With DFT (LDA), we obtain for Ta3In (P4/mmm) (remark: without LO-TO splitting) a highest phonon wavenumber at q = 0 (without LO–TO splitting) of 188 cm^-1.

With AM05, we obtain for Sr4CdHgAs4 (Cm) a calculated electronic band gap of 0.23 eV.

Calculations on GeSc2STe3 (R3m) (under biaxial strain of -0.5% in the (0001) plane) with r2SCAN+rVV10 (remark: without LO-TO splitting) yield a highest phonon wavenumber at q = 0 (without LO–TO splitting) of 292 cm^-1.

With r2SCAN-L, we obtain for LaPd2Ga (R-3m) a density of states N(E) averaged over approximately EF ± 0.2 eV of 0.565 states/eV per atom and a mean Fermi speed of 5.338 10⁵ m/s.

Calculations on kesterite Cu2ZnSnS4 (uniaxial strain ∥ [001]: -1.5%) with DFT-r2SCAN (remark: without LO-TO splitting) yield a highest phonon wavenumber at q = 0 (without LO–TO splitting) of 345 cm^-1. When unstrained Cu2ZnSnS4 (I-4) is measured, the highest zone-centre phonon is 352 cm⁻¹ (single crystal, polarised Raman scattering).

Calculations on Hf2Nb2NiPd (P4mm) with DFT-r2SCAN yield a mean atomic volume of 17.4 Å^3/atom.

Calculations on BaSr2ZrAl2O9 (P-3m1) with MACE-MPA-0 (machine-learned potential) yield a Debye temperature (elastic) of 509.7 K.

With DFT-r2SCAN, we obtain for Zn4O3S (I-42m) an a-axis lattice constant of 4.782 Å, a lattice parameter c of 9.379 Å, a density of 5.288 g/cc, a ⟨dNN⟩ of 2.023 Å, a minimum first-shell distance around S of 2.270 Å and a d_max from S to its first coordination shell of 2.270 Å.

Calculations on CoCu5 (P4/mmm) (uniaxial strain ∥ [001]: +2.25%) with PBEsol+SOC yield a net magnetization of 0.28 μB/atom.

With DFT (LDA), we obtain for LaAu5 (P6/mmm) a density of states N(E) averaged over approximately EF ± 0.2 eV of 0.522 states/eV per atom.

With PBEsol+DMFT, we obtain for ZrTi2AgN (P4/mmm) a calculated electronic band gap of 0.00 eV.

With TM, we obtain for Sr5CaAs4P2 (Amm2) an excess enthalpy over a mechanical mixture of P-62m Ca3As2P and P-62m Sr3As2P of 5.730 meV atom⁻¹.

Calculations on MgYSn2 (P4/mmm) with HISS yield a lowest optical phonon frequency at Γ (imaginary shown as negative) of 86.08 cm^-1.

With vdW-DF2, we obtain for Lu3Pd6Ag2Au (C2/m) (remark: doubtful: it includes the strain energy of another functional's geometry) an excess enthalpy over a mechanical mixture of P4/mmm LuPd2Ag and P4/mmm LuPd2Au of 0.467 meV atom⁻¹.

With MACE-MPA-0 (machine-learned potential), we obtain for MgZrGa6 (P4/mmm) a formation energy from the elements of -0.25 eV per atom.

With PBEsol+DMFT, we obtain for Li3CrMo2O6 (C2/m) (remark: not the ground state) a largest persistent d-electron local moment in the paramagnet of 2.137 μB and a max. instantaneous d moment of 2.461 μB.